DFT-r2SCAN predicts that the lanthanum zinc oxide La<sub>2</sub>ZnO<sub>4</sub> (C2/m, no. 12) has a calculated least direct gap of 3.61 eV.
DFT-r2SCAN predicts that rock-salt MgS (Fm-3m) has a calculated least direct gap of 4.64 eV.
r2SCAN+U predicts that FeNb2O6 (Pbcn) has a calculated least direct gap of 1.90 eV. Experiment gives it an optical gap of 2.08 eV (columbite, Fe2+ to Nb5+ charge-transfer transition).
DFT-r2SCAN predicts that Mg3Al14O24 (Cm) has a calculated least direct gap of 5.55 eV.
r2SCAN+U predicts that the barium yttrium nickel oxide BaY<sub>2</sub>NiO<sub>5</sub> (Immm, no. 71) has a calculated least direct gap of 2.96 eV. When it is measured, the band gap is 2.3 eV (photoemission and inverse photoemission).
DFT-r2SCAN gives the yttrium tantalum oxide Y<sub>3</sub>TaO<sub>7</sub> (Cmcm, no. 63) a calculated least direct gap of 4.17 eV and a calculated band gap with spin-orbit coupling of 3.96 eV.
r2SCAN+rVV10 predicts that matlockite-type CaIF (P4/nmm, no. 129) has a calculated least direct gap of 4.71 eV and a calculated band gap with spin-orbit coupling of 4.38 eV.
DFT-r2SCAN predicts that chalcopyrite magnesium germanium phosphide has a calculated least direct gap of 1.73 eV. Experiment gives MgGeP2 (sphalerite, F-43m) a band gap of 2.0 eV.